Calculated properties

r²SCAN predicts that Re3CoOs (Pmma) has a max. atomic moment of 1.26 Bohr magnetons, a net magnetization of 0.00 T, a Fermi-level spin polarization magnitude of 0.00 % and a ferromagnetic stabilization energy relative to the lowest competing magnetic order of -73 meV per magnetic atom.

r²SCAN gives rhombohedral Li5Sc2Ti6C3 (R-3m, rhombohedral) (remark: the magnetic order is undecided) a max. atomic moment of 0.14 Bohr magnetons, a net magnetization of 0.04 T and a Fermi-level spin polarization magnitude of 8 %.

r²SCAN predicts that pyrolusite (MnO2) has a max. atomic moment of 2.39 Bohr magnetons, a net magnetization of 0.00 T and a ferromagnetic stabilization energy relative to the lowest competing magnetic order of -58.8 meV per magnetic atom. When MnO2 (P42/mnm) is measured, the ordered moment is 2.34 μB (rutile, for Mn, neutron scattering).

r²SCAN+rVV10 gives cubic Co2AlRh3S8 (P4_332, cubic) a max. atomic moment of 2.18 Bohr magnetons, a net magnetization of 0.00 T and a ferromagnetic stabilization energy relative to the lowest competing magnetic order of -63 meV per magnetic atom.

r²SCAN gives orthorhombic Ba2TlBi2 (Immm, orthorhombic) a max. atomic moment of 0.17 Bohr magnetons, a net magnetization of 0.00 T, a Fermi-level spin polarization magnitude of 0.00 % and a ferromagnetic stabilization energy relative to the lowest competing magnetic order of -9 meV per magnetic atom.

r²SCAN+U predicts that monoclinic Li3UF6 (P2_1/m, monoclinic) (remark: the magnetic order is undecided) has a max. atomic moment of 2.60 Bohr magnetons, a net magnetization of 0.33 T and a ferromagnetic stabilization energy relative to the lowest competing magnetic order of 0.0 meV per magnetic atom.

r²SCAN+U predicts that FeTaO4 (I41md) has a max. atomic moment of 4.00 Bohr magnetons, a net magnetization of 0.00 T and a ferromagnetic stabilization energy relative to the lowest competing magnetic order of -86 meV per magnetic atom. In experiments on FeTaO4 (P42/mnm), the ordered moment is 2.96 μB (for Fe, 77 K).

r²SCAN gives tetragonal MnNi8 (I4/mmm, tetragonal) a max. atomic moment of 3.50 Bohr magnetons, a net magnetization of 1.10 T, a Fermi-level spin polarization magnitude of 61 % and a ferromagnetic stabilization energy relative to the lowest competing magnetic order of 57 meV per magnetic atom.